r2SCAN predicts that tetragonal VMoAl₆ (P4/mmm) (spin polarisation off) has a B_0 of 142 GPa.
PBE gives cubic chromium(III) nitride (Pm-3m) a B_0 of 307 GPa. Experimentally, CrN (Pnma) has a bulk modulus of 243 GPa (zero-pressure modulus from compression).
r2SCAN+rVV10 gives triclinic DyB₂O₄Cl (P-1) a B_0 of 79 GPa.
r2SCAN+rVV10 predicts that ThBi2 (P4/nmm) has a B_0 of 72 GPa.
r2SCAN predicts that rhombohedral RbLa(CO₃)₂ (R-3m) has a B_0 of 34 GPa.
r2SCAN gives tetragonal NiPtZn₂ (P4/mmm) a B_0 of 182 GPa.
r2SCAN gives LuIrIn5 (P4/mmm) a B_0 of 85 GPa.
r2SCAN gives Th2Cu2ZnGe (P-6m2) a B_0 of 103 GPa.
r2SCAN+rVV10 gives tetragonal stannic fluoride (I4₁/amd) a B_0 of 90 GPa.
r2SCAN predicts that TaBeB (P-6m2) has a B_0 of 255 GPa.
r2SCAN gives cubic La₃InB (Pm-3m) a B_0 of 46 GPa.
r2SCAN gives triclinic Li₄TeO₅ (P-1) a B_0 of 84 GPa.
r2SCAN predicts that tetragonal YCd₂ (I4/mmm) has a B_0 of 59 GPa.
r2SCAN gives L12 VNi₃ (Pm-3m) a B_0 of 224 GPa.
r2SCAN gives hexagonal Yb₂Sn (P6₃/mmc) a B_0 of 45 GPa.
r2SCAN gives Sc3Ni2CuAl3 (P-62m) a B_0 of 112 GPa.